DFT results

According to DFT-HSE06, Zn3Ir4Te9 in R3 has a computed band-gap energy of 0.63 eV.
According to r²SCAN+rVV10, tetragonal NaAgAl2Se4 (sodium silver aluminum selenide) in I-4 has a calculated density of 4.14 g/cm³, a ΔE vs. competing phases of 16 meV per atom and an energy of cohesion of 3.77 eV per atom.
At the DFT-PBE level, tetragonal BaMnPdAs2 (barium manganese palladium arsenide) in P4/mmm shows a largest atom-resolved magnetic moment of 3.49 μB, a saturation magnetisation μ_0M_s of 0.00 T, a modulus of the electron spin polarization P(E_F) of 0.0 % and an energy change from FM to the most stable non-FM ordering of -345 meV per magnetic atom.
At the r²SCAN+U level, tetragonal Fe2MoO4 (iron molybdenum oxide) in I4_1/a shows a magnetic moment of 0.86 Bohr magnetons per atom. Measurements on Fe2MoO4 (inverse spinel, Fd-3m) find a saturation moment per atom of 0.0257 μB (0 K).
At the r²SCAN+U level, monoclinic Co2Nb4O13 (cobalt niobium oxide) in C2/m (non-spin-polarized) shows an average volume per atom of 12.5 Å^3/atom.
According to DFT-PBE, cubic Cs2RbYF6 (cesium rubidium yttrium fluoride) in Fm-3m has a computed band-gap energy of 6.23 eV.
According to DFT-PBE, orthorhombic AlOCl in Pmmn has an E_f of -2.35 eV per atom. As measured, it has a formation enthalpy of -794.8 kJ/mol (powder, 298 K, solution calorimetry).
At the DFT-r2SCAN level, cubic ZnIr2Se4 (zinc iridium selenide) in Fd-3m shows a G of 45 GPa and a tensile modulus of 117 GPa.
At the DFT-r2SCAN level, monoclinic KMnS2 (potassium manganese sulfide) in C2/c shows an average volume per atom of 26.9 Å^3/atom.
According to r²SCAN+rVV10, GdI2 in P63/mmc has an E_f of -1.53 eV per atom.
According to DFT-r2SCAN, rhombohedral MnReF6 (manganese rhenium fluoride) in R-3 has an anisotropy field μ0H_A (self-consistent r2SCAN) of -67.7 T, a hardness parameter κ from self-consistent r2SCAN calculations of 0.00, an upper bound on (BH)_max from self-consistent r2SCAN of 0 kJ/m³ and a r2SCAN saturation magnetization μ_0M_s of 0.21 T.
At the r²SCAN+rVV10 level, Fe3Se4Br in Pmn21 shows an average volume per atom of 22.8 Å^3/atom.
At the DFT-r2SCAN level, Na2MnO3 in C2/m shows an E_f of -1.99 eV per atom.
According to DFT-r2SCAN, hexagonal ZrRhSn intermetallic in P-62c has a magnetic moment of 0.00 Bohr magnetons per atom.
At the DFT-r2SCAN level, Co2Pd2Pt in P41212 shows a magnetic moment of 1.05 Bohr magnetons per atom.
At the DFT-r2SCAN level, hexagonal NbMo2N2 (niobium molybdenum nitride) in P6_3/mmc (non-spin-polarized) shows an E_f of -0.72 eV per atom.
At the DFT-PBE level, HfRuGe in Ima2 shows a calculated density of 11.86 g/cm³, a ΔE vs. competing phases of -118 meV per atom, an energy of cohesion of 6.37 eV per atom and a density of states at the Fermi energy of 0.34 per eV per atom.
According to DFT-r2SCAN, monoclinic BiZrF7 (bismuth zirconium fluoride) in P2_1 has an average volume per atom of 16.5 Å^3/atom.
According to DFT-r2SCAN, KB5O7(OH)2 in P21/c has a r2SCAN high-frequency relative permittivity of 2.38.
At the rev-vdW-DF2 level, tetragonal GeS2 in P4_2/nmc shows a computed E_g (freestanding monolayer) of 1.34 eV.
At the DFT-HSE06 level, monoclinic NaSbS2 shows a computed smallest direct gap of 1.45 eV. Measurements on NaSbS2 (alloy, Fm-3m) find a smallest direct gap of 2.0 eV (film, optical absorption).
According to DFT (LDA), FeB in I41/amd (remark: the magnetic order is undecided) has a magnetic moment of 0.61 Bohr magnetons per atom. As measured, FeB (beta-FeB type, Pnma) has a saturation moment per atom of 0.55 μB (4 K, magnetometry).
According to r²SCAN+rVV10 with independent particles and HSE06's gap, where absorption reaches 1 per μm, Cs3MgBr5 in I4/mcm (gap: HSE06, wavelength: 589, thickness: 500) (remark: by direct transitions alone, 0.14 eV above the indirect gap) has an absorption onset (α = 1 μm⁻¹) of 5.31 eV.
At the DFT-r2SCAN level, HT-LiCoO2 shows an E_f of -1.75 eV per atom. Measurements on it find a formation enthalpy of -679.6 kJ/mol (powder, 300 K).